Computed values

Task: estimate the CHGNet 0.3.0 (machine-learned potential) result for RbLaTiO4 (I4mm) (-0.8% biaxial strain in the (100) plane).
Answer: average volume per atom 17 Å³/atom

Task: estimate the SevenNet-l3i5 (machine-learned potential) result for aluminum (at 3 GPa).
Answer: average volume per atom 16 Å³/atom
In the lab, Al (Fm-3m) at ambient pressure shows a volume of 16.60 Å³/atom (diffraction).

Task: estimate the DFT-r2SCAN result for TaVO5 (P2_1/m) (at 1.5 GPa).
Answer: average volume per atom 13 Å³/atom
As measured, TaVO5 (Pnma) at ambient pressure has a volume of 16.19 Å³/atom (diffraction).

Q: What does GFN1-xTB (tight binding) give for β-Si3N4 (P63/m) (+1.2% uniaxial strain along [1-100])?
A: The average volume per atom is 11 Å³/atom.
Measurements on unstrained Si3N4 (P63/m) find a volume of 10.39 Å³/atom (200 K, diffraction).